Simulation summary

Rh-Co-Al compound RhCo3Al10 (No. 194)
functional: DFT (PBE)
largest local magnetic moment (spin contribution): 0.000 Bohr magnetons

Mn2SeTe (No. 160), spins alternating (0001) planes
functional: HSEsol
largest local magnetic moment (spin contribution): 4.294 Bohr magnetons

FeCo3Ge2O8 (No. 12)
functional: PBE+U
largest local magnetic moment (spin contribution): 3.740 Bohr magnetons

Mg2CrAs2O9 (Iba2)
functional: PBE+U
largest local magnetic moment (spin contribution): 2.210 Bohr magnetons

K2MnFeF6 (P21/m)
functional: PBE+U
largest local magnetic moment (spin contribution): 4.660 Bohr magnetons

KFeTe2 (C2/c)
functional: DFT (PBEsol)
largest local magnetic moment (spin contribution): 2.848 Bohr magnetons

manganese trichloride, 2D sheet
functional: DFT-LDA
largest local magnetic moment (spin contribution): 4.070 Bohr magnetons

SrZnVO4 (strontium zinc vanadium oxide) (No. 107)
functional: HSE06 hybrid DFT
largest local magnetic moment (spin contribution): 0.748 Bohr magnetons

Mn2SSe (No. 156), -0.8% biaxial strain in the (10-10) plane
functional: DFT (PBE)
remark: not the ground state
largest local magnetic moment (spin contribution): 4.727 Bohr magnetons
strain energy Es: 0.669 meV per atom
direction-averaged in-plane stress σip (positive for tension): -0.485 GPa

HfVN2 (hafnium vanadium nitride) (No. 123), spins ferromagnetic
functional: WC
remark: doubtful
largest local magnetic moment (spin contribution): 0.797 Bohr magnetons

Zr-Mo-Ni compound Zr4MoNi (No. 216)
functional: DFT (PBE)
largest local magnetic moment (spin contribution): 0.000 Bohr magnetons

Ti-Rh-Ni compound Ti4Rh5Ni (No. 123)
functional: optB88-vdW
remark: doubtful
largest local magnetic moment (spin contribution): 0.001 Bohr magnetons

O'3-sodium manganese(III) oxide
functional: DFT (PBE)
remark: not the ground state
largest local magnetic moment (spin contribution): 3.613 Bohr magnetons
expt.: ordered moment 2.92 μB (for Mn)

NaCrW2O8 (sodium chromium tungsten oxide) (No. 13)
functional: r2SCAN meta-GGA
largest local magnetic moment (spin contribution): 2.850 Bohr magnetons

Y-Co-Al compound Y2Co3Al9 (No. 63)
functional: DFT (PBE)
largest local magnetic moment (spin contribution): 0.000 Bohr magnetons

Li2Mn2BiO6 (lithium manganese bismuth oxide) (No. 12)
functional: PBE+U
largest local magnetic moment (spin contribution): 3.830 Bohr magnetons

Rb2AgNiF6 (Fm-3m)
functional: r2SCAN meta-GGA
largest local magnetic moment (spin contribution): 1.510 Bohr magnetons

Na2VP2O8 (P4bm)
functional: PBE+U
largest local magnetic moment (spin contribution): 1.060 Bohr magnetons

CdMnS2 (Cm)
functional: DFT (PBE)
largest local magnetic moment (spin contribution): 4.218 Bohr magnetons

EuVSe4 (europium vanadium selenide) (No. 141)
functional: DFT (PBEsol)
largest local magnetic moment (spin contribution): 6.349 Bohr magnetons

Ti-V-Ni-Al compound TiVNi2Al (No. 136)
functional: DFT (PBE)
largest local magnetic moment (spin contribution): 0.000 Bohr magnetons

Ge2MoCrTe6, 2D sheet, +0.5% uniaxial strain in its plane, at right angles to a shortest lattice vector
functional: PW91
largest local magnetic moment (spin contribution): 3.334 Bohr magnetons
strain energy Es: 0.172 meV per atom
uniaxial stress (tension positive): 0.273 N/m

LiMg2Co3O8 (lithium magnesium cobalt oxide) (No. 160)
functional: DFT (PBEsol)
largest local magnetic moment (spin contribution): 0.516 Bohr magnetons

PbRuO3 (lead ruthenium oxide) (No. 221), at 2.5 GPa
functional: HSE06 hybrid DFT
largest local magnetic moment (spin contribution): 1.104 Bohr magnetons